compound  symmetry  case  method  remark  result  experiment
CoPtSi₄  P4/mmm  P = 12 GPa  BLYP  -  DOS near EF (about ±0.2 eV) 0.218 states/eV per atom  -
Nb₂O₂I₃Br  P1  -  r2SCAN+D3(BJ)  -  ΔHf -1.70 eV per atom  -
Hf₂Rh  P3̄m1  -  HSE06  -  ΔHf -0.43 eV per atom  Hf2Rh (Fd-3m): formation enthalpy -201 kJ/mol, or -0.693 eV per atom (give or take 0.016)
fluorite-type PtAl₂  Fm3̄m  -  vdW-DF-C09  -  ΔHf -0.85 eV per atom  formation enthalpy -252 kJ/mol (quoted from the de Boer and Pretorius compilations)
KLa₂NbO₆  C2/m  (010) plane strained biaxially by +1.5%  GW (G₀W₀@HSE06)  -  theoretical direct gap Eg,dir 5.824 eV  -
Cu₄SiP  R3̄m  -  optB88-vdW  -  ΔHf 0.02 eV per atom  -
Zr₄C₃N  P4/mmm  -  PBEsol  -  DOS near EF (about ±0.2 eV) 0.214 states/eV per atom; G_VRH 180.4 GPa; E_Hill 434.7 GPa; c12 148.2 GPa; c13 112.8 GPa; c44 168.8 GPa  -
TiS₂  P4₂/mnm  P = 2 GPa  HISS  -  volume 18.9 A^3/atom  TiS2 (C2/m) at ambient pressure: volume 39.12 Å³/atom (diffraction)
TaPt5  C2/m  -1.5% biaxial strain in the (001) plane  r2SCAN  -  wavenumber of the lowest-lying optical phonon at the Brillouin zone centre (negative if imaginary) 102.0 1/cm  -
YScCu  I4mm  -  HSE06  -  bulk modulus K 63 GPa  -
ZnGeP2  P-4m2  -  PBEsol  -  wavenumber of the lowest-lying optical phonon at the Brillouin zone centre (negative if imaginary) 91.97 1/cm; average κL at room temperature 52.04 W/m·K; lattice thermal conductivity perpendicular to the c axis at room temperature 54.66 W/m·K; lattice thermal conductivity κL along c at room temperature 46.79 W/m·K; mean phonon thermal conductivity κph at room temperature, excluding phonon-isotope scattering 60.59 W/m·K  ZnGeP2 (I-42d): thermal conductivity 35 W/(m K) (single crystal, in the basal plane), thermal conductivity 36 W/(m K) (along c, 300 K); ZnGeP2 (chalcopyrite, I-42d): thermal conductivity 36 W/(m K) (single crystal)
alpha-B  -  -0.75% strain applied along the [112̄0] axis  r2SCAN  without LO-TO splitting  maximum zone-center phonon frequency (no LO-TO splitting) 1197 1/cm  -
Ir₂CuAl₆  P3̄m1  -  HSE06  -  volume 16.6 A^3/atom  -
In₄Pb₃GeTe₄  Cm  -  r2SCAN+rVV10  -  density ρ 6.388 g/cm³; mean nearest-neighbour distance 2.796 Å; a-axis lattice constant 25.22 Å; unit cell dimension b 4.446 Å; lattice parameter c 7.751 Å; interaxial angle β in the conventional cell 95.62 °  -
CuTiSn  P6₃mc  -  TM  doubtful: it includes the strain energy of another functional's geometry  ΔHf -0.33 eV per atom  -
Ba₂YTaO₆  C2/m  in the Ba₂LaTaO₆ lattice  DD-RSH-CAM  -  theoretical direct gap Eg,dir 6.056 eV  unstrained Ba2YTaO6 (Fm-3m): band gap 4.6 eV (powder, diffuse reflectance)
BaSiN2  I-42d  -  HSE06  -  wavenumber of the lowest-lying optical phonon at the Brillouin zone centre (negative if imaginary) 87.57 1/cm  -
Ti₄Co₃Cu  Pmmm  sheared by +4.5% between the [100] and [010] axes  EAM (force field)  without LO-TO splitting  maximum zone-center phonon frequency (no LO-TO splitting) 314 1/cm  -
MoRu3Ge2  P4/mmm  -  HSE06  -  bulk modulus K 279 GPa  -
TaNb₂W₃  P4/mmm  -  PBEsol+DMFT  -  theoretical band-gap energy 0.00 eV  -
BaTeSe2  P4mm  -2% biaxial strain in the (001) plane  HSE06  -  theoretical band-gap energy 0.00 eV  -
VTiSi  P4/nmm  -  r2SCAN  -  DOS near EF (about ±0.2 eV) 0.732 states/eV per atom; Drude plasma energy ħω_p averaged over directions 3.956 eV; unscreened plasma energy in the basal plane 4.436 eV; intraband plasma frequency ωp (E ∥ c) 2.755 eV; orientationally averaged ρλ figure of merit 11.14 10⁻¹⁶ Ω m²; basal-plane ρλ 9.177 10⁻¹⁶ Ω m²  -
BaAu2Sb2  P21/m  -  LDA  -  DOS near EF (about ±0.2 eV) 0.337 states/eV per atom  -
Mg₂ZrZn₆  P6/mmm  -  r2SCAN  -  volume 16.6 A^3/atom  -